First-principles data

KIr2Te2 (I4/mmm), non-spin-polarized by r2SCAN+rVV10 -> computed band-gap energy 0.00 eV
MgZnSi (F-43m) by HSE06 hybrid DFT -> computed band-gap energy 0.00 eV
LiLuCu2P2 (P-3m1) by r2SCAN meta-GGA -> computed band-gap energy 0.00 eV
BaThS3 (Cmcm) by HSE06 hybrid DFT -> computed band-gap energy 2.81 eV
Cs2PdP2 (Cmcm) by HSE06 hybrid DFT -> computed band-gap energy 1.50 eV
Bi2TeO6 (P2_1/c) by HSE06 hybrid DFT -> computed band-gap energy 3.04 eV
RhTe6Cl3 (R-3c) by G0W0 with spin-orbit coupling -> computed band-gap energy 1.53 eV
Pb2YSbO6 (R3) by HSE06 hybrid DFT -> computed band-gap energy 4.11 eV
Sr2YPaO6 (Fm-3m) by HSE06 hybrid DFT -> computed band-gap energy 4.80 eV
LaCd2SbO6 (R3) by HSE06 hybrid DFT -> computed band-gap energy 3.28 eV
Li2SrNb2O7 (Cmcm) by HSE06 hybrid DFT -> computed band-gap energy 3.23 eV
matlockite-type BaBrF (P4/nmm) by HSE06 hybrid DFT -> computed band-gap energy 6.07 eV [measured: optical gap = 7.6 eV (excitation spectrum threshold)]
BaLa2S4 (I-42d) by HSE06 hybrid DFT -> computed band-gap energy 3.01 eV
beta-NaFeO2-type cadmium germanium nitride by DD-r2SCANH with spin-orbit coupling -> computed band-gap energy 2.56 eV
CoAlO3 (R-3) by r2SCAN meta-GGA -> computed band-gap energy 2.15 eV
CePdGe (Pnma) by r2SCAN meta-GGA -> computed band-gap energy 0.00 eV
HgTaF6 (C2/m) by HSE06 hybrid DFT -> computed band-gap energy 5.00 eV
Sr3InAs3 (Pnma) by r2SCAN meta-GGA -> computed band-gap energy 0.89 eV
K2HfNiAs2 (P-4m2) by HSE06 hybrid DFT -> computed band-gap energy 0.49 eV
Rb2KScBr6 (Fm-3m) by HSE06 hybrid DFT -> computed band-gap energy 4.69 eV
BaSnS2 (P2_1/c) by HSE06 hybrid DFT -> computed band-gap energy 2.37 eV [measured: band gap = 2.4 eV (monoclinic)]
CuIn3 (Cmcm) by r2SCAN meta-GGA -> computed band-gap energy 0.00 eV
La5YIn2 (I4/mmm) by GGA-PBEsol -> computed band-gap energy 0.00 eV
PbSb2O6-type calcium metaantimonate (P-31m) by DD-RSH-CAM with spin-orbit coupling -> computed band-gap energy 6.72 eV [measured: band gap = 3.6 eV (layered structure)]